formula	space group	case	theory	remark	mean atomic volume [Å³ per atom]	experiment
CuInSiS4	I-4, #82	ε_biax = -0.5% in the (001) plane	r2SCAN+D4	-	21.3	-
In4CN2O	I-42m	-	SOGGA	-	15.8	-
Yb6NbO12	R-3, #148	-	MACE-MPA-0 (machine-learned potential)	-	13.4	-
ZrMo2O8	C2/m, #12	-	rVV10	-	15.2	ZrMo2O8 (C2/c): volume 13.00 Å³/atom (diffraction)
Mo4IrRh3	I4/mmm, #139	-	r2SCAN	-	14.6	-
SnO2	Ibam, #72	-	PBEsol	-	17.1	SnO2 (P42/mnm): volume 11.92 Å³/atom (diffraction)
ScGa5N6	P-4m2, #115	-	r2SCAN	-	11.9	-
ordered Sn0.25Si0.25Ge0.5	Pmn21, #31	-	GFN1-xTB (tight binding)	-	25.5	-
Ga4AlAs3Sb2	R3m	-1.2% biaxial strain in the (10-10) plane	PBEsol	-	24.6	-
Hf4Ti4BiAsSb2	Amm2, #38	-	HSE03	-	19.7	-
ordered Ba0.25Sr0.75Te	Pm-3m, #221	-	MS2	-	39.1	-
Rb2Ca2SbBi	P4mm, #99	-	PBEsol	-	40.6	-
AuLiCu2	P4/mmm, #123	-	OFR2	-	12.8	-
In6P5N	C222	-	r2SCAN	-	23.7	-
CdTe5	P2/m, #10	-	HSE06	-	31.5	-
FrAuS	Cmcm, #63	-	LDA	-	35.5	-
K2AgSb	Cmcm, #63	-	r2SCAN	-	34.2	K2AgSb (C2221): volume 33.97 Å³/atom (diffraction)
ZrSSe	P3m1, #156	-	r2SCAN+D3(BJ)	-	24.1	-
Ca6NiPd2In3	Cmmm, #65	-	PET-OMat-S (machine-learned potential)	doubtful: it relaxed to a cell whose proportions differ from the given one's by over 8%	25.0	-
In3GaAlN5	R3m	-	PET-MAD-S 1.6 (machine-learned potential)	-	13.7	-
HfZr2Se3Te3	P3m1, #156	under an applied pressure of 1.5 GPa	rVV10	-	27.4	-
KLi2F3	Immm, #71	-	HISS	-	11.5	-
Pb2TeSe6	C2/m, #12	-	rVV10	-	29.1	-
BaZnAsI	R-3m	-	PBEsol+D3(BJ)	-	29.4	-